Calculated properties

When Li2MnF4 (Cmmm) is calculated with GGA-PBEsol, the max. atomic spin moment ms is 4.547 μ_B. We ran r²SCAN on K2NiF4-type Sr2MnO4 (remark: not the ground state) and found that its max. atomic spin moment ms is 2.767 μ_B. Measurements on it find an ordered moment of 2.42 μB (K2NiF4 type, for Mn, along c, neutron diffraction). When Hf4Zr6AlVN12 (C2) is calculated with HSE, the max. atomic spin moment ms is 1.932 μ_B. We ran GGA-PBEsol on CsRbNi2Cl6 (P-6m2) and found that its max. atomic spin moment ms is 1.413 μ_B and its mixing enthalpy with respect to P63/mmc CsNiCl3 and P63/mmc RbNiCl3 is 1.774 meV per atom. When cobalt-site zinc in P2-NaCoO2 (P63/mmc) (1 out of 8) is calculated with GGA-PBE, the max. atomic spin moment ms is 0.240 μ_B. When orthorhombic PVO4 (Cmcm) is calculated with HSEsol (remark: not the ground state), the max. atomic spin moment ms is 1.882 μ_B. Experimentally, PVO4 (Cmcm) has an ordered moment of 0.8 μB (for V, 2 K, neutron powder diffraction). We ran PBE+D3(BJ) on an ultrathin sheet of VSeTe (P-3m1) (thickness of 2 layers) and found that its max. atomic spin moment ms is 0.831 μ_B. We ran GGA-PBEsol on ScBi2FeO6 (R3) (remark: not the ground state) and found that its max. atomic spin moment ms is 3.682 μ_B. We ran r²SCAN on Suzuki-type Li6VCl8 and found that its max. atomic spin moment ms is 2.642 μ_B. We ran HSE on an ultrathin sheet of VOCl and found that its max. atomic spin moment ms is 1.865 μ_B. We ran HSE on an ultrathin sheet of VCrP2Se8 (C2) (1L nanosheet) and found that its max. atomic spin moment ms is 3.228 μ_B. We ran GGA-PBEsol on Cs2NiO2 (I4/mmm) and found that its max. atomic spin moment ms is 1.181 μ_B. We ran PBE+D3(BJ) on gold-site cadmium in P-AuBr (1 out of 16) and found that its max. atomic spin moment ms is 0.187 μ_B. When CdMnZnTe3 (Imm2) is calculated with PW91+U, the max. atomic spin moment ms is 4.509 μ_B. We ran r2SCAN+rVV10 on MnHfO3 (R3c) and found that its max. atomic spin moment ms is 3.979 μ_B. When CeNi2As2 (I4/mmm) is calculated with GGA-PBE, the max. atomic spin moment ms is 1.017 μ_B.